| Formula | Symmetry | System | Method | Remark | Result | measured |
|---|---|---|---|---|---|---|
| SiH3I | Pmn21 | at 3 GPa | CHGNet 0.3.0+D3(BJ) (machine-learned potential) | - | lowest optical phonon at the zone centre (negative if imaginary) 34.52 cm⁻¹ | - |
| CsRbBi2S4 | C2 | [100]–[010] shear strain: +2.4% | PET-OMat-S (machine-learned potential) | - | energy relative to the unstrained cell 0.370 meV/atom; shear stress 0.127 GPa | - |
| LaRhGa5 | P4/mmm | - | r2SCAN | - | density of states within about 0.2 eV of the Fermi level 0.299 states/eV per atom | - |
| Ta3Nb4 | I4/mmm | (110) biaxial strain, ε = +0.75% | PET-OMat-S (machine-learned potential) | - | lowest optical phonon at the zone centre (negative if imaginary) 26.72 cm⁻¹ | - |
| Sn4S2TeSe | Pm | - | SCAN | - | electron effective mass 0.32 electron masses | - |
| Ca2Os2SiGeC | Cm | - | r2SCAN+SOC | - | density of states within about 0.4 eV of the Fermi level 0.339 states/eV per atom; energy of mixing from Ca2Os2Ge2C and Ca2Os2Si2C in the C2/m structure -2.045 meV/atom | - |
| Ga2TeSe | P-6m2 | -1.2% uniaxial strain parallel to [11-20] | PET-OMAD-S+D3(BJ) (machine-learned potential) | - | lowest optical phonon at the zone centre (negative if imaginary) 25.69 cm⁻¹ | - |
| La2Rh | Pnnm | - | WC | - | density of states within about 0.4 eV of the Fermi level 1.014 states/eV per atom | - |
| cinnabar (HgS) | P3221 | - | HSE06+D3(BJ) | - | volume 22.9 Å³ per atom | volume = 23.55 Å³/atom (diffraction) |
| TiAs | P63/mmc | +4.5% uniaxial strain along [11-20], other dimensions held | r2SCAN | - | density of states within about 0.2 eV of the Fermi level 0.512 states/eV per atom; energy relative to the unstrained cell 20.84 meV/atom; uniaxial stress, positive in tension 8.242 GPa | - |
| stannite Cu2ZnGeTe4 | - | -3% uniaxial strain parallel to [110] | MACE-MPA-0 (machine-learned potential) | without LO-TO splitting | highest zone-center phonon 202 cm⁻¹ | - |
| B2CS | I-42d | - | r2SCAN | - | elastic Debye temperature 1346 K | - |